A sheet of MoSeTe (P63mc) (1 layer) was studied in LDA (remark: doubtful: it includes the strain energy of another functional's geometry), where its E_f equals -0.40 eV atom⁻¹.

Within r2SCAN, monoclinic Hf4IrSi8Ti2Zr (Pm, monoclinic) is found to have a cell parameter a of 6.636 Å, a lattice parameter b of 3.779 Å and a cell length c of 10.22 Å.

FeB-type hafnium monosilicide was studied in PET-MAD-S 1.6 (machine-learned potential), where its volume equals 16.9 Å³ per atom. As measured, it has a volume of 16.97 Å³/atom (diffraction).

Sc3Hf2ZrFeTe2 (Amm2) was studied in r2SCAN, where its average DOS within approximately ±0.4 eV of the Fermi level equals 0.780 states/eV per atom and its spin polarization around the Fermi energy equals -6.54 %.

Within r2SCAN, Cl substituting for Se in Li3PSeS3 (Cm) (1 in 8) is found to have a calculated energy gap between occupied and unoccupied states of 1.178 eV.

rhombohedral Pb4S2SeTe(11-20) (R3m, rhombohedral) (slab thickness = 6.6 Å) was studied in PET-OMAD-S (machine-learned potential), where its γ_surf equals 0.53 J/m^2.

Within PBEsol, C49-titanium disilicide(001) (slab thickness = 7.1 Å) is found to have a mean nearest-neighbour distance of 2.458 Å, a vertical distance between the film's topmost and bottommost nuclei of 5.544 Å and a closest atom–atom distance of 2.373 Å.

monoclinic Al4As3F3(010) (Cm, monoclinic) (slab thickness = 7.9 Å) was studied in HSE06@PBE, where its calculated smallest direct gap equals 2.638 eV.

tetragonal ordered Sc0.5In0.5N (P4/mmm, tetragonal) was studied in PBEsol, where its cell parameter a equals 3.217 Å and its cell length c equals 4.602 Å.

Within PBEsol, rhombohedral ordered InP0.6As0.4 (R3m, rhombohedral) is found to have a lowest Γ-point phonon frequency excluding acoustic modes (imaginary reported as negative) of 33.80 cm-1.

Within rev-vdW-DF2, a sheet of CrPI (R3m) (2 layers) is found to have a cleavage energy Ecl of 0.44 J/m^2.

A (11-20)-oriented slab of CSeY2 (~7 Å thick, indexed on the ordered crystal's axes, outermost Se replaced by Te) was studied in PBEsol, where its ionization potential (IP) equals 3.66 eV.

Within PET-OMat-S (machine-learned potential), orthorhombic CoCuGeSi (Pmc21, orthorhombic) is found to have a volume of 13.4 Å³ per atom.

monoclinic Mo3ReS5Te3 (Pm, monoclinic) was studied in LDA (remark: doubtful), where its average DOS within approximately ±0.4 eV of the Fermi level equals 0.340 states/eV per atom.

A neutral Mo-on-Al antisite (next to 8 Al and 4 W) in WMoCuAl5 (P4/mmm) (32-atom cell) was studied in PBE, where its mean radial displacement of the defect's first coordination shell (positive outward) equals 0.000 Å and its maximum host-atom displacement equals 0.035 Å.

rhombohedral Cu3Ni2(10-11) (R-3m, rhombohedral) (slab thickness = 6.4 Å) was studied in MEAM (force field), where its γ_surf equals 1.58 J/m^2.